formula	symmetry	case	theory	remark	result	experiment
Rb6TlAlO6	Cm	-	HSE06@PBE	-	calculated band gap 2.8 eV	-
ZnCr2O4	Fd-3m	+1.2% biaxial strain in the (001) plane	rigid-ion Morse (force field)	not the ground state	energy relative to the unstrained cell 2.267 meV/atom; mean in-plane stress, positive in tension 2.868 GPa	-
In2NBr	No. 160	-	PET-OMAD-S+D3(BJ) (machine-learned potential)	-	volume 22 Å³/atom	-
ordered Bi2S1.5Se1.5	-	two-dimensional crystal	DFT-PBE	-	calculated smallest direct gap 1.312 eV	-
antiperovskite InSc3N	-	-1% biaxial strain in the (001) plane	PET-OMat-S (machine-learned potential)	-	energy relative to the unstrained cell 2.726 meV/atom; mean in-plane stress, positive in tension -2.480 GPa	-
L12 Pd3Fe	-	+2.4% biaxial strain in the (110) plane	DFT-PBEsol	-	magnetic moment 1.1 μB/atom	unstrained Pd3Fe (Pm-3m): saturation moment per atom = 1.09 μB (experimental moment per formula unit)
Nb4C3Hf	No. 194	-	revPBE	-	density of states within about 0.4 eV of the Fermi level 0.554 states/eV per atom	-
ordered Hf0.8Zr0.2S2	-	two-dimensional crystal, +1% uniaxial strain in its plane, at right angles to a shortest lattice vector	DFT-PBE	-	ionization potential 6.4 eV	-